DFT results

Crystal & Symmetry & System & measured & Functional & Remark & Result \\
\hline
Ba4 Nb2 O9 & P63/m & - & - & r2SCAN & - & crystal density 5.49 g/cm^3; E_coh 6.25 eV atom⁻¹ \\
Magnéli phase V6O11 & - & - & volume 10.00 Å³/atom (diffraction) & r²SCAN+U & - & V/N 10 Å3/atom \\
Ag1 In1 Te4 Zn2 & I-42m & - & - & G0W0@r²SCAN (with r²SCAN's spin-orbit coupling added) & - & theoretical direct QP gap minus fundamental QP gap (G_0W_0, SOC included) 0.00 eV \\
germanium monoxide & P212121 & - & GeO (amorphous): refractive index 1.78 & HSE06, of the electrons alone, at long wavelengths & - & linear birefringence 0.258; optical index n 2.399 \\
SnGeO4 & I41md & - & - & r2SCAN & - & bulk modulus B 218 GPa \\
C5 Nb1 Zr4 & C2/m & - & - & r2SCAN & - & V/N 13 Å3/atom \\
211 MAX phase Ta2AlC & - & - & - & r²SCAN, intrinsic part, bands filled at 300 K & - & spin Hall conductivity (r2SCAN) -429 ħ/e S/cm; collinear spin Hall conductivity from r2SCAN with spins parallel to the spin current 91 ħ/e S/cm \\
Cu6 Nb1 Ta1 Te8 (001) & P-4m2 & - & - & r2SCAN & - & γ_surf 0.4 J/m^2 \\
Na1 O2 Pr1 & I41/amd & - & - & PBEsol, with HSE06's band energies & - & n-type weighted mobility μ_n(m_d*/m_0)^(3/2) 23 cm²/Vs; electron mobility along the c axis of a tetragonal, trigonal or hexagonal crystal 81 cm²/Vs \\
Ba1 S1 Se2 & P-421m & - & - & strained cells' levels (r²SCAN, without spin-orbit coupling) & - & electron DP constant 0.5 eV \\
Ga1 Hf5 Sn3 & P63/mcm & - & - & PBEsol & - & net spin moment 0.0 μ_B/atom \\
triclinic niobium trisulfide & - & NM calculation & - & r²SCAN+rVV10 & - & ΔH_f -1.0 eV atom⁻¹ \\
Al1 Fe1 Si1 & P4mm & - & - & r2SCAN & - & bulk resistivity times mean free path, ρ_0λ 16.7 10⁻¹⁶ Ω m²; resistivity × electron MFP, best axis 15.9 10⁻¹⁶ Ω m²; ρ × λ (worst-case axis) 18.6 10⁻¹⁶ Ω m²; charge-current spin polarization P_j (majority spin positive) 0.00 % \\
defect chalcopyrite CdAl2Te4 & I-4 & - & - & r²SCAN+rVV10 & - & ΔH_f -0.6 eV atom⁻¹ \\
TlIBr & Pnna & - & - & r²SCAN+rVV10 & - & V/N 39 Å3/atom \\
As1 Bi1 S3 & P21/c & - & - & a photodiode's simulation (drift-diffusion, with HSE06's gap and carriers and r²SCAN's spectrum) & - & bandwidth × quantum efficiency 0.00 GHz; quantum efficiency under 980 nm illumination 0.00 % \\
O9 Ti3 Y2 & Pnma & - & - & HSE06 & - & theoretical direct gap E_g^dir 3.93 eV \\
ordered Mg0.75Hg0.25O & Cm & - & - & r2SCAN & - & crystal density 5.33 g/cm^3; energy above the convex hull of competing phases 165 meV per atom; E_coh 4.29 eV atom⁻¹ \\
Ca2 La1 Rh1 (021) & Pnma & - & - & r2SCAN & - & γ_surf 0.7 J/m^2 \\
Ca1 N2 Zr1 & R-3m & - & - & r²SCANh & - & static dielectric constant ε_0 72 \\
In1 Y2 & P63/mmc & wavelength: 633, thickness: 10 & - & r²SCAN, from the optical spectrum & - & free-carrier plasma frequency ω_p 2.95 eV \\
K2NaAlAs2 & Ibam & - & - & r²SCAN+rVV10 & - & theoretical direct gap E_g^dir 1.92 eV \\
calcite-type scandium borate & - & - & refractive index 1.78 (calcite type, along c) & r²SCAN0, of the electrons alone, at long wavelengths & - & linear birefringence 0.073; optical index n 1.807 \\
C1 Ti3 Tl1 & Pm-3m & - & - & r2SCAN & - & shear modulus G 81 GPa; E-modulus 208 GPa \\
hübnerite (manganese tungstate) & - & temperature: 300 & - & HSE06 & without scattering by spins & largest eigenvalue of the κ_l tensor at room temperature (HSE06 + BTE) 6.44 W m-1 K-1; mean lattice contribution to the thermal conductivity at room temperature with all elements monoisotopic (Boltzmann equation, HSE06) 4.44 W m-1 K-1; HSE06 lattice thermal conductivity in the a direction at room temperature from the phonon BTE 4.14 W m-1 K-1; phononic thermal conductivity κ_ph parallel to the crystallographic b axis at room temperature from the BTE at the HSE06 level 2.73 W m-1 K-1; HSE06 κ_ph(300 K) along the crystallographic c axis from the Peierls–Boltzmann equation 6.39 W m-1 K-1 \\
Fe6RhGe & P4/mmm & (112) surface & - & r2SCAN & - & work function 4.7 eV \\
Al1 Mg3 Rh4 (211) & Im-3m & - & - & r2SCAN & - & γ_surf 2.1 J/m^2 \\
lithium thioantimonate & Pmn21 & - & - & r2SCAN & - & net spin moment 0.0 μ_B/atom \\
As2 O1 Sr4 & I4/mmm & - & - & PBEsol & - & net spin moment 0.0 μ_B/atom \\
iridium trioxide (11-20) & R-3c & - & - & r2SCAN & - & work function 6.8 eV \\
high-pressure clinoenstatite (MgSiO3) & C2/c & temperature: 300 & MgSiO3 (enstatite, Pbca): thermal conductivity 4.5 W/(m K) (298 K, average of literature measurements, mostly 20-35 C) & HSE06 & - & largest eigenvalue of the κ_l tensor at room temperature (HSE06 + BTE) 16.38 W m-1 K-1; mean lattice contribution to the thermal conductivity at room temperature with all elements monoisotopic (Boltzmann equation, HSE06) 10.65 W m-1 K-1; Γ_4ph/Γ_total of heat-carrying modes (300 K, BTE, HSE06) 8.8 %; κ-weighted median phonon MFP (HSE06, BTE, 300 K) 33.3 nm; HSE06 lattice thermal conductivity in the a direction at room temperature from the phonon BTE 8.82 W m-1 K-1; phononic thermal conductivity κ_ph parallel to the crystallographic b axis at room temperature from the BTE at the HSE06 level 7.72 W m-1 K-1 \\
O1 Sc2 Sn1 & Pnma & - & - & r2SCAN & - & shear modulus G 39 GPa; E-modulus 102 GPa \\